DFT results

Within r2SCAN, Y3C (Immm) is found to have a net spin moment of 0.00 Bohr magnetons per atom.
CuMg₂InSe₄ (Cm) was studied in HSE06, where its net spin moment equals 0.00 Bohr magnetons per atom.
LaZn₃Ge (Cmcm) was studied in PBEsol, where its V/N equals 18.6 Å³/atom.
ZrNi₄As₂ (P4₂/mnm) was studied in r2SCAN, where its V/N equals 13.2 Å³/atom.
The (012) surface of Y2GaSn (P21/m) was studied in r²SCAN+rVV10, where its E_vac − EF equals 3.87 eV.
Fe₅Ga₃Ge₂ (Cmcm) was studied in r2SCAN, where its compression modulus equals 123 GPa.
Within r2SCAN, MgPt2 (I41/amd) is found to have a shear modulus G of 75 GPa and a modulus of elasticity of 196 GPa.
Within r²SCAN+rVV10, the (001) surface of ScPS4 (P-1) is found to have a surface energy γ of 0.13 J/m².
MAX-phase niobium germanium carbide(10-12) surface was studied in r2SCAN, where its E_vac − EF equals 3.65 eV.
Within HSE06, Ca₃Mn₂O₇ (Cmc2₁) is found to have a computed direct band gap of 2.70 eV. In the lab, it shows a band gap of 1.29 eV (polycrystal, 295 K, diffuse reflectance).
Within r2SCAN, TcNi (P4/mmm) is found to have a heat of formation of 0.20 eV atom⁻¹.
Within r²SCAN+rVV10, BaAc₅Se₈ (I-4) is found to have a compression modulus of 62 GPa.
Within HSE06, In₂TeSe₄ (I4/m) is found to have a computed direct band gap of 2.21 eV.
Within r2SCAN, the (130) surface of Ba2Ni3N2 (Aea2) is found to have a surface energy γ of 0.79 J/m².
Within r2SCAN, Sr₂Pt₃O₈ (C2/m) is found to have a crystallographic density Dx of 8.02 g/cm^3, a formation energy ΔEcp relative to the most competing phases of -18 meV per atom and a cohesive energy of 4.83 eV atom⁻¹.
Y₂Ir₂Cu(001) surface (Immm) was studied in r2SCAN, where its E_vac − EF equals 2.39 eV.
Rh16W7SbO48 (Fmmm) (no spin) was studied in r2SCAN, where its heat of formation equals -1.49 eV atom⁻¹.
Within r2SCAN, lithium zinc nitride(331) surface (F-43m) (remark: may be polar) is found to have a surface energy γ of 1.17 J/m².
The (001) surface of ScTa4C4 (I4/m) was studied in r2SCAN, where its surface energy γ equals 2.03 J/m².
Ta₄ZnB(102) surface (P4/mcc) was studied in PBEsol, where its surface energy γ equals 3.01 J/m².
Within r2SCAN, the (10-1) surface of Ti2NbC2 (C2/c) is found to have a surface energy γ of 2.02 J/m².
trigonal lithium hexafluorozirconate was studied in r2SCAN, where its net spin moment equals 0.00 Bohr magnetons per atom.
Within r2SCAN, Tm7Ta8MnC16 (P-1) is found to have a shear modulus G of 173 GPa and a modulus of elasticity of 411 GPa.
Within r2SCAN, the (001) surface of Co-åkermanite (Ca₂CoSi₂O₇) is found to have a surface energy γ of 1.11 J/m².